Computed values

r²SCAN+D4 run on bismuth triazide [No. 2] finished: magnetic moment = 0.0 Bohr magnetons per atom
DFT-HSE06 run on K2Cu2ThS4 [No. 12] finished: magnetic moment = 0.0 Bohr magnetons per atom
DFT (LDA) run on In2Bi [No. 194] finished: magnetic moment = 0.0 Bohr magnetons per atom
DFT-r2SCAN run on Pd5SnTe2 [I4/mmm] finished: magnetic moment = 0.0 Bohr magnetons per atom
DFT-r2SCAN run on full-Heusler Ni2MnSb finished: magnetic moment = 1.1 Bohr magnetons per atom; vs observed: saturation moment per atom = 0.8175 μB (low-temperature magnetization)
DFT-r2SCAN run on Pd8AuTe2 [No. 62] finished: magnetic moment = 0.0 Bohr magnetons per atom
HSE06+D3 run on ZrI2 [R3m] finished: magnetic moment = 0.0 Bohr magnetons per atom
DFT-r2SCAN run on Sc9In3O2 [No. 164] finished: magnetic moment = 0.3 Bohr magnetons per atom
r²SCAN+rVV10 run on Bi2WO6 [C2/m] finished: magnetic moment = 0.0 Bohr magnetons per atom
r²SCAN+U run on NiFeO(PO4) [No. 62] finished: magnetic moment = 0.0 Bohr magnetons per atom
DFT-r2SCAN run on MgHf2N3 [No. 71] finished: magnetic moment = 0.0 Bohr magnetons per atom
DFT-r2SCAN run on Ru2CuAl3 [No. 65] finished: magnetic moment = 0.0 Bohr magnetons per atom
DFT-r2SCAN run on BaIn2Al2 [No. 139] finished: magnetic moment = 0.0 Bohr magnetons per atom
vdW-DF-cx run on TmTe5 [No. 63] (remark: 4f moments left out) finished: magnetic moment = 0.0 Bohr magnetons per atom
r²SCAN+rVV10 run on thallium(I) arsenate [No. 173] finished: magnetic moment = 0.0 Bohr magnetons per atom
DFT-r2SCAN run on VMnP [No. 62] finished: magnetic moment = 0.0 Bohr magnetons per atom
r²SCANh run on barium bromate [No. 43] finished: magnetic moment = 0.0 Bohr magnetons per atom
DFT-r2SCAN run on BaMnTeO6 [P312] finished: magnetic moment = 0.0 Bohr magnetons per atom
DFT-r2SCAN run on Ir2InB2 [No. 139] finished: magnetic moment = 0.0 Bohr magnetons per atom
DFT-HSE06 run on MgTa2N4 [No. 63] finished: magnetic moment = 0.0 Bohr magnetons per atom
r²SCAN+rVV10 run on Ag2In2SeS3 [C2] finished: magnetic moment = 0.0 Bohr magnetons per atom
DFT-r2SCAN run on Sc3CuGe3 [No. 12] finished: magnetic moment = 0.0 Bohr magnetons per atom
r²SCANh run on Sr2Nb2O7 [Cmcm] finished: magnetic moment = 0.0 Bohr magnetons per atom
r²SCAN+rVV10 run on hexagonal dicobalt germanide finished: magnetic moment = 0.0 Bohr magnetons per atom
r²SCAN+rVV10 run on Rb2HfS4 [No. 61] finished: magnetic moment = 0.0 Bohr magnetons per atom
vdW-DF3-opt2 run on Pd5BiSe2 [No. 139] finished: magnetic moment = 0.0 Bohr magnetons per atom
r²SCANh run on R-niobia finished: magnetic moment = 0.0 Bohr magnetons per atom
DFT-r2SCAN run on SrCuSn2 [Cmcm] finished: magnetic moment = 0.0 Bohr magnetons per atom
r²SCAN+U run on ZnMnGeO4 [No. 62] finished: magnetic moment = 0.0 Bohr magnetons per atom
r²SCAN+rVV10 run on Bi3OTe3 [No. 176] finished: magnetic moment = 0.0 Bohr magnetons per atom
rev-vdW-DF2 run on Mg2In2Te5 [No. 164] finished: magnetic moment = 0.0 Bohr magnetons per atom
DFT-r2SCAN run on Sc4Ag3Zn [P4/mmm] finished: magnetic moment = 0.0 Bohr magnetons per atom